Calculated properties

| formula | space group | system | theory | remark | result | lab value |
|---|---|---|---|---|---|---|
| Bi3V3N8 | Pm | - | DFT-PBEsol | - | hole mass (harmonic mean over directions) 0.892 m_e | - |
| VSe$_{2}$ | - | freestanding sheet, on the lattice of SnSe2 | DFT-PBE | - | magnetic moment 0.33 μB per atom | - |
| SnCuO2 | P4mm | - | PBE+D3(BJ) | doubtful | volume 15.6 Å³ per atom | - |
| Li$_{3}$Sb | Fm$\bar{3}$m | - | DFT-HSE06 | - | theoretical smallest direct gap 3.253 eV | Li3Sb (Fm-3m): smallest direct gap 3.1 eV (film, optical) |
| HgZnTe$_{2}$ | P$\bar{4}$m2 | - | DFT-PBE | - | formation energy -0.30 eV per atom | - |
| MgZnGe$_{2}$O$_{6}$ | R3 | - | DFT-PBEsol | - | theoretical band gap 2.94 eV | - |
| 4H-SnS$_{2}$ | - | - | HSE06@PBE | - | theoretical band gap 1.88 eV | band gap 2.22 eV (4-layer polytype, optical absorption) |
| O2-CoLiO2 | - | -0.75% (0001) biaxial strain | DFT-PBEsol | - | energy relative to the unstrained cell 1.392 meV/atom; mean in-plane stress, positive in tension -3.307 GPa | - |
| L12 FeNi$_{3}$ | Pm$\bar{3}$m | - | DFT-PBEsol | - | magnetic moment 1.16 μB per atom | saturation moment per atom 1.22 μB (single crystal, 300 K, atomically ordered, volume magnetization) |
| AuBiH4 | Cmmm | at 4.5 GPa | DFT (LDA) | - | density of states within about 0.2 eV of the Fermi level 0.222 states/eV per atom | - |
| MnS | R$\bar{3}$m | +0.8% biaxial strain in the (0001) plane | DFT-PBEsol | - | magnetic moment 0.00 μB per atom | - |
| Zr$_{3}$N$_{4}$ | I$\bar{4}$3d | - | DFT-PBEsol | - | theoretical band gap 1.46 eV | Zr3N4 (phase not stated): band gap 2.2 eV (approximate value) |
| rock-salt ScN | Fm-3m | -3% biaxial strain in the (001) plane | DFT-r2SCAN | without LO-TO splitting | highest zone-center phonon 399 cm⁻¹ | ScN (Fm-3m): highest zone-centre phonon 340.7 cm⁻¹ (film, spectroscopic ellipsometry) |
| NiTa$_{2}$ | Fm$\bar{3}$m | - | DFT-PBEsol | - | formation energy 0.35 eV per atom | - |
| InAlPAs | P3m1 | - | r²SCAN+D3(BJ) | - | theoretical band gap 1.75 eV | - |
| β-CuCl | - | -1.6% uniaxial strain along [1-100] | r²SCANh | doubtful: it includes the strain energy of another functional's geometry | energy relative to the unstrained cell -0.053 meV/atom | - |